BEEF-vdW gives Mn4GaC2As [P-6m2] (ferromagnetic order) an electronic DOS in a window of about ±0.2 eV centered on the Fermi energy of 0.608 states/eV per atom, a spin polarisation near the Fermi level of -17.51 % and a largest local spin magnetic moment μ_spin of 2.119 μ_B.

LDA (VWN) gives KCoO2 [P6_3/mmc] an average electron effective mass of 1.43 m_e.

In the lab, SiO2 (amorphous) shows an electron mass of 0.5 m_e (film, tunnelling effective mass, thermally grown thin oxide, Fowler-Nordheim tunnelling). HSE06 gives SiO2 [I-42d] (under an applied pressure of 6 GPa) an average electron effective mass of 0.50 m_e.

When C8H4Cl2N2 (C2/c) at ambient pressure is measured, the volume is 12.25 Å³/atom (120 K, diffraction). r²SCAN+D3(BJ) gives C8H4Cl2N2 [C2/c] (under an applied pressure of 2 GPa) an average volume per atom of 10.6 Å^3/atom.

rMS-RPBEl predicts that Mn3B4 [Immm] has a net magnetic moment μ of 0.84 μ_B/atom.

MS1 gives C2H6Se6 [P2_1/c] an average electron effective mass of 1.60 m_e.

PET-OMat-S (machine-learned potential) gives ZrPdSi3 [P2/m] a lowest zone-center optical phonon frequency (negative if imaginary) of 79.58 cm⁻¹.

rVV10 predicts that C8H18N2O4 [C2/m] (under an applied pressure of 6 GPa) has a calculated direct band gap of 4.441 eV.

PBEsol predicts that Eu2O2Te [P-3m1] has a density of 7.651 g/cm3, an average nearest-neighbor distance ⟨dNN⟩ of 2.497 Å, a length of lattice vector a of 3.870 Å, a c-axis lattice parameter of 7.757 Å and an avg. NN distance at the Te site (6 neighbors) of 3.322 Å.

r²SCAN predicts that Ca2LaPt2PdGa3 [Amm2] (under an applied pressure of 3 GPa) (remark: doubtful: the k-mesh, or the interpolation on it, may be too coarse) has a length of lattice vector a of 4.090 Å, a lattice parameter b of 12.33 Å and a c-axis lattice parameter of 7.075 Å.

LDA gives TiMoS2Se2 [P3m1] an electronic DOS in a window of about ±0.2 eV centered on the Fermi energy of 0.286 states/eV per atom.

r²SCAN gives an ultrathin sheet of GeSeTe (in the unit cell of PtSeTe) (remark: doubtful: a control may not isolate what it is meant to, or may not be quite as described) an electronic DOS in a window of about ±0.2 eV centered on the Fermi energy of 0.653 states/eV per atom.